DFT results

Ca2GeSb2 [Cmc21] by PET-OMat-S (machine-learned potential) => Hill-averaged shear modulus GH 15.45 GPa, VRH-averaged elastic modulus E 40.67 GPa, Poisson's ratio νH in the Hill approximation 0.316, vL (polycrystal) 3.593 km s⁻¹, vt (polycrystal) 1.864 km s⁻¹, θD from elastic constants 200.8 K
NiCu3O6 [Cmmm] by DFT (PBEsol) => net spin moment 0.13 μB/atom
Ni2Se3 [R-3], under biaxial strain of -1% in the (0001) plane by hybrid DFT (HSE06) => N(E) within ~0.2 eV of EF 0.333 states/eV per atom
BaCd2P2 [P-3m1], +1.5% biaxial strain in the (11-20) plane by PET-OMAD-S (machine-learned potential) (remark: without LO-TO splitting) => top zone-centre optical mode 246 cm-1 [lab value: unstrained BaCd2P2 (P-3m1): highest zone-centre phonon 262 cm⁻¹ (powder, Raman)]
Ge7Se6Te [C2/m], external pressure of 6 GPa by DFT (PBEsol) => cell volume per atom 20.4 Å³ per atom
Zr2V2SiGe [I4mm] by SCAN => N(E) within ~0.2 eV of EF 0.515 states/eV per atom
B4N3P [Amm2] by PET-OMAD-S (machine-learned potential) => cell volume per atom 7.3 Å³ per atom
MnCo5Tl6 [Cmmm], under biaxial strain of +2% in the (001) plane by DFT (r2SCAN) (remark: doubtful) => cell volume per atom 18.0 Å³ per atom
Ge4Si7C [P3m1] by DFT (PBEsol) => cell volume per atom 19.2 Å³ per atom
CuCd2ScTe4 [Aem2] by B3PW91 => calculated bandgap energy 2.23 eV
BaSeP2O8 [C2/m] by BLYP+D3 => calculated direct band gap 3.169 eV
MnFe7 [Im-3m] by DFT (PBEsol) => cell volume per atom 10.8 Å³ per atom
WAg3 [Pm-3m] by r²SCAN+rVV10 (remark: doubtful: it includes the strain energy of another functional's geometry) => E_form 1.08 eV atom⁻¹
MnV [Pm-3m] by PET-OMat-S (machine-learned potential) => incompressibility 222 GPa
ReCo3 [P6_3/mmc] by SevenNet-0 (machine-learned potential) => lowest zone-center optical phonon frequency (negative if imaginary) 68.34 cm-1
Cu2In [C2/m] by DFT (r2SCAN) => N(E) within ~0.2 eV of EF 0.231 states/eV per atom
COTe [R3m] by vdW-DF3-opt1 => second-order elastic constant C33 38.84 GPa, second-order elastic constant C44 3.65 GPa, Poisson's ratio νH in the Hill approximation 0.242
GdBi2O4Cl [P4/mmm], (001) biaxial strain, ε∥ = -3%, ε⊥ = 0 by AM05+U => net spin moment 0.88 μB/atom
Sc4PdPt2Ga [R-3m], uniaxial strain ε = +0.75% along [0001] by SevenNet-0 (machine-learned potential) => energy difference ΔE with respect to the unstrained lattice 0.144 meV atom⁻¹, uniaxial stress (tension positive) 0.338 GPa
NiPt3O8 [P-3m1], under biaxial strain of +0.75% in the (0001) plane by hybrid DFT (HSE06) => calculated bandgap energy 1.98 eV
BiOI, 2D slab, biaxial in-plane strain ε = +0.75% by DFT (PBEsol) => E_vac − E_CBM 4.86 eV
ScSbS [P4/nmm], +3% uniaxial strain along [001] by DFT (PBEsol) => N(E) within ~0.2 eV of EF 0.124 states/eV per atom, energy difference ΔE with respect to the unstrained lattice 7.584 meV atom⁻¹, uniaxial stress (tension positive) 3.760 GPa
Ni7Zn3 [C2/m] by DFT (PBEsol) => net spin moment 0.16 μB/atom
CO2-III by PET-OMat-S+D3(BJ) (machine-learned potential) => cell volume per atom 15.2 Å³ per atom [lab value: CO2 (Pa-3): volume 14.82 Å³/atom (150 K, diffraction)]
YTaN2O [Pmc2_1] by hybrid DFT (HSE06) => calculated bandgap energy 3.63 eV [lab value: YTaN2O (alloy, Pnma): band gap 2.1 eV (diffuse reflectance)]
SnSi3O8 [C2] by DFT (PBEsol) => cell volume per atom 16.4 Å³ per atom
InAl4P2As3 [I-4m2] by r²SCANh+SOC => calculated bandgap energy 2.01 eV
Ta2PdS6 [C2/m], under biaxial strain of +2% in the (100) plane by r²SCAN+D3(BJ) => d_max from S to its first coordination shell 2.605 angstrom, strain perpendicular to the (100) plane -1.012 %
Pb5Se4Te [R3m] by DFT (r2SCAN) => conduction-band effective mass 0.63 m_0
ZrTiPd2Si4 [Pm], +1.5% biaxial strain in the (001) plane, other dimensions held by r²SCAN+rVV10 => calculated bandgap energy 0.00 eV
inverse spinel Mg2TiO4 [Imma] by DFT (r2SCAN) (remark: doubtful) => hole effective mass (harmonic mean over directions) 1.845 m_0
Sc2MnTiO6 [R3] by PET-OMat-S (machine-learned potential) => cell volume per atom 11.6 Å³ per atom